r2SCAN gives cubic OsMnCoSi (F-43m) a density of states within about 0.2 eV of the Fermi level of 0.521 states/eV per atom, a mean Fermi velocity of 2.048 10⁵ m/s, a spin polarisation near the Fermi level of 92.92 % and a largest spin moment on one atom of 3.012 μB. LDA gives cubic CoPt (Pm-3m) a net moment of 1.02 μB per atom. Experiment gives CoPt (P4/mmm) a saturation moment per atom of 1.2 μB (magnetization). r2SCAN gives WC-type niobium nitride (P-6m2) (under biaxial strain of -1.5% in the (0001) plane) a volume of 10.6 Å³ per atom. In experiments on unstrained NbN (P-6m2), the volume is 10.44 Å³/atom (diffraction). PBE predicts that orthorhombic MgCdZnO3 (Imm2) has an energy of formation of -1.68 eV per atom.